C8O4S2 in Pca2_1, No. 29 | HSE06+D3(BJ) | electron effective mass m*: 3.53 m0
scandium indium nitride (Sc5InN6) in P4/mmm, No. 123, -2% biaxial strain in the (001) plane | r²SCAN | atomic volume: 11.4 Å3/atom
TaWCu2Rh2 in Imm2 | r²SCAN | density: 13.78 g/cm³ | average nearest-neighbour interatomic distance: 2.540 Å | a-axis lattice constant: 4.704 Å | b lattice parameter: 5.158 Å | lattice parameter c: 6.928 Å | mean Ta-site bond distance (CN = 16): 2.919 Å
1T-NbSe2 in P-3m1, No. 164 | LDA | bulk modulus B: 55 GPa; vs experiment: NbSe2 (P63/mmc): bulk modulus = 41 GPa
Pb2CdHgSe4 in P3m1 | optPBE-vdW (remark: doubtful: it includes the strain energy of another functional's geometry) | ΔHf: -0.36 eV atom⁻¹
tantalum cobalt iridium germanide (Ta2CoIrGe2) in Pmc2_1, No. 26, -1.2% biaxial strain in the (100) plane | GGA-PBEsol | elastic strain energy: 4.761 meV/atom | mean in-plane stress σ∥ (positive = tensile): -4.324 GPa
wurtz-kesterite Ag2ZnSiS4, +3% uniaxial strain along [010], other dimensions held | PET-OMAD-S (machine-learned potential) | elastic strain energy: 5.261 meV/atom | σ_uniaxial (tensile > 0): 2.741 GPa
lanthanum cobalt germanide (LaCoGe3) in I4mm, No. 107 | GGA-PBEsol | atomic volume: 18.1 Å3/atom; vs experiment: volume = 18.67 Å³/atom (diffraction)
Lu6Zn4CdSi in Cmmm | GGA-PBEsol | ΘD (elastic): 246.2 K
intermetallic Au4Ni in I4/mmm, No. 139 | PET-OMat-S (machine-learned potential) | ΔHf: 0.02 eV atom⁻¹
Zn3SnSe2Te2 in R3m, No. 160 | r²SCAN | density: 6.555 g/cm³ | average nearest-neighbour interatomic distance: 2.772 Å | a-axis lattice constant: 4.019 Å | lattice parameter c: 39.56 Å | mean Zn-site bond distance (CN = 6): 2.799 Å
copper cobalt tin sulfide (Cu2CoSnS4) in Fmm2, No. 42 | PET-OMat-S (machine-learned potential) | atomic volume: 19.8 Å3/atom; vs experiment: Cu2CoSnS4 (I-42m): volume = 19.63 Å³/atom (diffraction)